Calculations on MoCoSi (F-43m, No. 216) with PBEsol yield an average volume per atom of 13.8 Å3/atom.
In experiments on unstrained Au3Cu (Pm-3m), the volume is 15.58 Å³/atom (diffraction). Calculations on L12-ordered Au3Cu (+2% biaxial strain in the (111) plane) with PBEsol yield an average volume per atom of 16.2 Å3/atom.
With PET-OMat-S (machine-learned potential), we obtain for ScTiN (P-6m2, No. 187) (at 10 GPa) an average volume per atom of 13.1 Å3/atom.
As measured, CsPbBr3 (Pnma) has a volume of 39.83 Å³/atom (diffraction). With SevenNet-0 (machine-learned potential), we obtain for CsPbBr3 (I4/mcm, No. 140) an average volume per atom of 42.0 Å3/atom.
Calculations on ZrVMo2N4 (P2/m, No. 10) (P2/m order with 22% unlike pairs) with r2SCAN yield an average volume per atom of 10.2 Å3/atom.
With PBEsol, we obtain for Ca2VRh3 (R-3m, No. 166) an average volume per atom of 17.2 Å3/atom.
With PET-OMat-S (machine-learned potential), we obtain for Hf2Cu2PbSiAs2 (P-4m2, No. 115) an average volume per atom of 17.6 Å3/atom.
Calculations on RbKCl2F12 (R-3) (-2% biaxial strain in the (11-20) plane) with PET-OMat-S (machine-learned potential) yield an average volume per atom of 15.7 Å3/atom.
With PBEsol, we obtain for Co2Sn3 (C2/m, No. 12) an average volume per atom of 18.5 Å3/atom.
With LDA, we obtain for Xe (P63/mmc, No. 194) (at 4.5 GPa) an average volume per atom of 37.7 Å3/atom.
With MACE-MPA-0 (machine-learned potential), we obtain for RhPt2AlGa (Cmmm, No. 65) (+1.2% biaxial strain in the (100) plane) an average volume per atom of 15.1 Å3/atom.
With r2SCAN, we obtain for Sc2Au2Zn3 (C2/m, No. 12) (-1.2% biaxial strain in the (100) plane) an average volume per atom of 17.4 Å3/atom.
Calculations on ZrPtS4 (P2/m, No. 10) (+1% uniaxial strain along [001]) with HSE06+D3 yield an average volume per atom of 21.1 Å3/atom.
In the lab, CdIn2O4 (Fd-3m) shows a volume of 13.75 Å³/atom (diffraction). With HSE06, we obtain for spinel CdIn2O4 (Fd-3m) an average volume per atom of 14.0 Å3/atom.
In the lab, CsMnBr3 (P63/mmc) shows a volume of 32.76 Å³/atom (diffraction). Calculations on CsMnBr3 (Pm-3m, No. 221) with PET-OMat-S (machine-learned potential) yield an average volume per atom of 32.3 Å3/atom.
With MACE-MPA-0 (machine-learned potential), we obtain for NbVRh6 (P-6m2, No. 187) an average volume per atom of 14.4 Å3/atom.